First-principles data

crystal & space group & system & theory & remark & result & experiment \\
\hline
Y3ZrB8 & P6/mmm & - & PET-OMAD-S (machine-learned potential) & - & elastic stiffness constant C44 170.3 GPa; highest Γ-point phonon frequency of the simulation cell 698.0 cm-1; mixing enthalpy with respect to P6/mmm YB₂ and P6/mmm ZrB₂ 6.068 meV per atom; Poisson's ratio from the Hill-averaged bulk and shear moduli 0.139; longitudinal acoustic velocity (polycrystalline average) 8.370 km s⁻¹; aggregate shear-wave velocity V_S 5.422 km s⁻¹ & - \\
CaGaGeH & P3m1 & - & PET-OMAD-S (machine-learned potential) & - & elastic stiffness constant C44 33.53 GPa; Poisson's ratio from the Hill-averaged bulk and shear moduli 0.243; longitudinal acoustic velocity (polycrystalline average) 4.680 km s⁻¹; aggregate shear-wave velocity V_S 2.726 km s⁻¹; Debye temperature (elastic) 350.7 K & - \\
CCaS₃ & R3̄c & - & MACE-MPA-0 (machine-learned potential) & doubtful: it relaxed to a cell whose proportions differ from the given one's by over 8% & elastic stiffness constant C44 11.22 GPa; Poisson's ratio from the Hill-averaged bulk and shear moduli 0.435; longitudinal acoustic velocity (polycrystalline average) 4.342 km s⁻¹; aggregate shear-wave velocity V_S 1.475 km s⁻¹; Debye temperature (elastic) 175.4 K & - \\
BSiW₂ & P6̄m2 & - & PET-MAD-S 1.6 (machine-learned potential) & - & elastic stiffness constant C44 211.4 GPa; Poisson's ratio from the Hill-averaged bulk and shear moduli 0.257 & - \\
ZnHgSe2 & P3m1 & - & PBEsol & - & elastic stiffness constant C44 16.77 GPa; Poisson's ratio from the Hill-averaged bulk and shear moduli 0.349; longitudinal acoustic velocity (polycrystalline average) 3.424 km s⁻¹; aggregate shear-wave velocity V_S 1.650 km s⁻¹; Debye temperature (elastic) 187.4 K & - \\
TiTaW2 & P4mm & - & EAM (force field) & - & elastic stiffness constant C44 122.1 GPa; Poisson's ratio from the Hill-averaged bulk and shear moduli 0.300; longitudinal acoustic velocity (polycrystalline average) 4.815 km s⁻¹; aggregate shear-wave velocity V_S 2.571 km s⁻¹; Debye temperature (elastic) 334.7 K & - \\
matlockite-type BaFI & P4/nmm & - & PET-OMAD-S (machine-learned potential) & - & elastic stiffness constant C44 17.99 GPa; Poisson's ratio from the Hill-averaged bulk and shear moduli 0.310; longitudinal acoustic velocity (polycrystalline average) 2.873 km s⁻¹; aggregate shear-wave velocity V_S 1.508 km s⁻¹; Debye temperature (elastic) 165.4 K & C44 19.2 GPa (sound velocities) \\
hcp Cd & - & - & MACE-MPA-0 (machine-learned potential) & - & elastic stiffness constant C44 2.42 GPa; Poisson's ratio from the Hill-averaged bulk and shear moduli 0.405 & C44 18.5 GPa (hcp, single crystal), Poisson's ratio 0.3 (polycrystal, 295 K) \\
ordered Ga₀.₅In₀.₅P & P3m1 & - & PET-OMAD-S (machine-learned potential) & - & elastic stiffness constant C44 29.64 GPa; Poisson's ratio from the Hill-averaged bulk and shear moduli 0.287; Vickers hardness (empirical model) 5.206 GPa; longitudinal acoustic velocity (polycrystalline average) 5.062 km s⁻¹; aggregate shear-wave velocity V_S 2.769 km s⁻¹; Debye temperature (elastic) 324.4 K & - \\
CdPbSe₃Sn & P3m1 & - & PET-OMAD-S (machine-learned potential) & - & elastic stiffness constant C44 30.35 GPa; Poisson's ratio from the Hill-averaged bulk and shear moduli 0.316; longitudinal acoustic velocity (polycrystalline average) 3.427 km s⁻¹; aggregate shear-wave velocity V_S 1.776 km s⁻¹; Debye temperature (elastic) 200.8 K & - \\
Heusler Cu₂InZr & - & - & PBEsol & - & elastic stiffness constant C44 78.78 GPa; Poisson's ratio from the Hill-averaged bulk and shear moduli 0.316; longitudinal acoustic velocity (polycrystalline average) 4.894 km s⁻¹; aggregate shear-wave velocity V_S 2.538 km s⁻¹; Debye temperature (elastic) 335.8 K & - \\
L12 ZrIr3 & Pm-3m & - & PBEsol & - & elastic stiffness constant C44 220.9 GPa; directionally averaged bare plasma frequency 6.248 eV; (ρλ)_avg over directions 7.709 10⁻¹⁶ Ω m²; Poisson's ratio from the Hill-averaged bulk and shear moduli 0.264; longitudinal acoustic velocity (polycrystalline average) 5.346 km s⁻¹; aggregate shear-wave velocity V_S 3.027 km s⁻¹ & - \\
CGe₃ & P4̄m2 & - & PET-OMAD-S (machine-learned potential) & - & elastic stiffness constant C44 78.39 GPa; Poisson's ratio from the Hill-averaged bulk and shear moduli 0.265; Vickers hardness (empirical model) 8.675 GPa; longitudinal acoustic velocity (polycrystalline average) 5.626 km s⁻¹; aggregate shear-wave velocity V_S 3.180 km s⁻¹; Debye temperature (elastic) 411.1 K & - \\
ordered Ta₀.₅Nb₀.₅Mo & Fm3̄m & fixed TaWMo₂ cell & PBEsol & - & elastic stiffness constant C44 83.30 GPa; directionally averaged bare plasma frequency 8.506 eV; (ρλ)_avg over directions 6.281 10⁻¹⁶ Ω m²; Poisson's ratio from the Hill-averaged bulk and shear moduli 0.331; longitudinal acoustic velocity (polycrystalline average) 5.756 km s⁻¹; aggregate shear-wave velocity V_S 2.893 km s⁻¹ & - \\
NbC & P-6m2 & on the lattice of NbN & PET-OMAD-S (machine-learned potential) & - & elastic stiffness constant C44 93.56 GPa; Poisson's ratio from the Hill-averaged bulk and shear moduli 0.326; longitudinal acoustic velocity (polycrystalline average) 7.927 km s⁻¹; aggregate shear-wave velocity V_S 4.032 km s⁻¹; Debye temperature (elastic) 611.1 K & unstrained NbC (Fm-3m): Poisson's ratio 0.22 (298 K), Debye temperature 742 K (from elastic constants, per gram-atom basis, average or preferred value) \\
NiAgCu2 & P4/mmm & - & PET-OMat-S (machine-learned potential) & - & elastic stiffness constant C44 77.37 GPa; Poisson's ratio from the Hill-averaged bulk and shear moduli 0.350; longitudinal acoustic velocity (polycrystalline average) 4.668 km s⁻¹; aggregate shear-wave velocity V_S 2.241 km s⁻¹; Debye temperature (elastic) 319.3 K & - \\